Relaxed structures from a DFT study of interstitial Cu in BaTiO3 (P4mm)

They can include metastable forms and reference structures, such as a clean host or a free molecule. Learned potentials proposed many of the starting structures, and made any amorphous part.

A periodic cell (Ba12CuO36Ti12, charge +1), relaxed in r2SCAN:
61
Lattice="-3.972 -7.944 -4.1134 3.972 -7.944 4.1134 -7.944 3.972 4.1134" pbc="T T T"
Ti -5.965 -5.952 -2.163
Cu -3.949 -7.958 -2.086
O -1.961 -11.91 -2.02
O -3.943 -9.984 -1.995
O -5.989 -7.933 -1.981
O -7.912 -5.951 -2.018
O -3.945 -5.901 -1.972
O -1.963 -3.972 -2.018
Ba -3.941 -11.889 -0.013
Ba -7.914 -7.932 -0.026
Ba -0.014 -7.935 -0.012
Ba -7.938 -3.975 -0.027
Ba -3.952 -3.992 -0.002
O -1.948 -13.912 0.117
O -5.907 -9.898 0.116
O -9.923 -5.939 0.103
O -5.926 -2 0.122
O -1.948 -1.97 0.111
O -1.972 -9.924 0.171
O -5.936 -5.96 0.163
O -1.967 -5.952 0.163
Ba -3.934 -7.916 0.432
Ti -5.948 -9.92 1.949
Ti -9.905 -5.973 1.935
Ti -9.91 -1.977 1.944
Ti -1.951 -9.968 2.009
O -7.933 -9.91 2.036
Ti -5.977 -5.916 2.004
Ti -1.937 -5.932 2.008
Ti -5.954 -1.979 1.963
Ti -1.996 -2.004 1.954
O -5.913 -11.919 2.055
O -1.967 -11.924 2.13
O 0.033 -9.957 2.118
O -7.944 -5.966 2.112
O 0.032 -5.925 2.104
O -9.846 -3.967 2.138
O -5.961 -3.965 2.13
O -1.965 -3.953 2.124
O -7.928 -1.964 2.091
O -3.944 -1.995 2.104
O -5.916 0.007 2.089
O -3.948 -9.94 2.157
O -5.95 -7.959 2.156
O -1.933 -7.935 2.17
O -3.957 -5.932 2.168
Ba -7.947 -7.963 4.076
Ba 0.04 -7.954 4.078
Ba -3.953 -7.946 4.122
Ba -3.96 -3.964 4.053
Ba -7.941 0.024 4.065
O -5.973 -9.957 4.228
O -5.977 -5.97 4.199
O -1.927 -5.953 4.193
O -5.961 -1.954 4.184
Ti -5.987 -5.989 6.027
Ti -1.944 -5.982 6.023
Ti -5.979 -1.952 6.013
O -3.94 -5.989 6.135
O -5.976 -3.967 6.142
Ba -3.976 -3.982 7.761
